DFT results

GGA-PBEsol run on Rb2KVO8 [I-42m] (remark: without LO-TO splitting) finished: maximum zone-center phonon frequency (no LO-TO splitting) = 958 cm⁻¹
PBE+D3(BJ) run on S [No. 154], at 1.5 GPa (remark: without LO-TO splitting) finished: maximum zone-center phonon frequency (no LO-TO splitting) = 449 cm⁻¹; vs measured: S (orthorhombic S8, Fddd) at ambient pressure: highest zone-centre phonon 470 cm⁻¹ (powder, Raman)
RPBE run on delta-NTi (remark: without LO-TO splitting) finished: maximum zone-center phonon frequency (no LO-TO splitting) = 493 cm⁻¹
PET-OMat-S (machine-learned potential) run on ordered Sn0.25Si0.75 [No. 156], at 3 GPa (remark: without LO-TO splitting) finished: maximum zone-center phonon frequency (no LO-TO splitting) = 464 cm⁻¹